DFT results

According to SCAN, TaMoS₄ in P-6m2, hexagonal (remark: doubtful: it includes the strain energy of another functional's geometry) has a formation energy of -1.06 eV/atom.

According to rev-vdW-DF2, Ge₃SnI₈ in P3m1, trigonal has a mean electron effective mass of 0.30 m_e.

At the PBEsol level, GaY2BAs4 in Pm shows a volume of 21.8 Å³/atom.

According to PBEsol, Li₂TaNbO₆ in C2, monoclinic (-2% strain applied along the [010] axis) (remark: doubtful) has a hole mass (harmonic mean over directions) of 1.481 m_e.

At the PBEsol level, Na₂Be₃S₄ in P-6m2, hexagonal (remark: without LO-TO splitting) shows a highest zone-center phonon frequency of 729 cm-1.

At the HSEsol level, SrMgHfTiO₆ in F-43m, cubic (at 2 GPa) shows a calculated band gap of 3.04 eV.

At the PBE level, orthorhombic tridymite (SiO₂) in C222₁, orthorhombic (+2% (100) biaxial strain) shows a lattice constant a of 5.103 Å, a lattice constant b of 9.102 Å, a lattice constant c of 8.553 Å, a density of 2.009 g/cm³, a mean distance to the nearest neighbour of 1.623 Å and a shortest distance from Si to its first shell of neighbours of 1.621 Å. As measured, SiO2 (C2221) has a = 5.034, b = 8.755, c = 8.212 Å (diffraction, on the paper's own axes). As measured, unstrained SiO2 (α-tridymite, C2221) has a density of 2.26 g/cm³.

At the LDA level, an isolated sheet of BiSbIBr₅ (ε_biax = +2.25% in plane) shows an energy relative to the unstrained cell of 2.981 meV/atom and a mean in-plane stress, positive in tension of 0.372 N/m.

According to r²SCAN+rVV10, ZrSn₄S₈Se₂ in P3m1, trigonal has a mean electron effective mass of 0.59 m_e.

At the PET-OMAD-S (machine-learned potential) level, SnGeSi in Pmm2, orthorhombic (-0.75% strain applied along the [001] axis) shows a volume of 25.3 Å³/atom.

According to PBE+D3(BJ), α-CuAlCl₄ (uniaxial [001] strain of +1%, laterally clamped) has an energy relative to the unstrained cell of -0.020 meV/atom and a uniaxial stress, positive in tension of 0.313 GPa.

According to PBE, ZnCu₂ in I4/mmm, tetragonal (keeping the MgCu₂ lattice) has a mean distance to the nearest neighbour of 2.646 Å and a mean distance from the Zn site to its 14 nearest neighbours of 2.837 Å.

At the GFN1-xTB (tight binding) level, PbGeSi₁₀ in Cm, monoclinic shows a volume of 23.6 Å³/atom.

At the PBEsol level, CaHfAg₂Sn₄ in P4/mmm, tetragonal shows a density of states within about 0.2 eV of the Fermi level of 0.418 states/eV per atom.

According to LDA, ZnSnO2 in P4mm (at 4 GPa) has a hole mass (harmonic mean over directions) of 0.474 m_e.

At the PBE+rVV10L level, Ti₄Co₇Ge₆ in Im-3m, cubic (remark: doubtful: it includes the strain energy of another functional's geometry) shows a formation energy of -0.54 eV/atom.

According to HSE06@PBE, GaBP₂ in P3m1, trigonal (+1% (0001) biaxial strain) has a calculated smallest direct gap of 1.745 eV.

According to HSE06@PBE, SnSi2O6 in C2 has a calculated band gap of 5.22 eV.

At the LDA level, TaNbW₂S₈ in Cmmm, orthorhombic (strained +1.5% in shear between [001] and [100]) shows a mean distance to the nearest neighbour of 2.364 Å, a shortest distance from W to its first shell of neighbours of 2.292 Å and a longest distance from W to its first shell of neighbours of 2.438 Å.

According to EAM (force field), AuCuAl₄ in Cccm, orthorhombic has a volume of 17.3 Å³/atom.

According to LDA, NaGaSe2 in I4/mcm has a hole mass (harmonic mean over directions) of 0.600 m_e.

At the PBEsol level, fcc Sb in Fm-3m shows a density of states within about 0.2 eV of the Fermi level of 0.691 states/eV per atom and a mean Fermi velocity of 14.07 10⁵ m/s.

At the PBEsol level, Bi₂ZrWO₈ in C2, monoclinic (+1.2% (010) biaxial strain) shows a volume of 13.4 Å³/atom.

According to WC, ScBiFe₂O₆ in C2/m, monoclinic has a density of states within about 0.2 eV of the Fermi level of 0.521 states/eV per atom, a spin polarisation near the Fermi level of -41.97 % and a largest spin moment on one atom of 1.641 μB.